Benchmark for Gd(OH)2Cl (P21/m)

### Volume
| source | value | notes |
|---|---|---|
| r2SCAN+rVV10 | 11.79 Å³/atom | calculated |
| PBE | 12.7 Å³/atom | calculated |
| r2SCAN | 12.08 Å³/atom | calculated |
| experiment | 12.00 Å³/atom | 141 K, diffraction |
| experiment | 12.16 Å³/atom | 293 K, diffraction |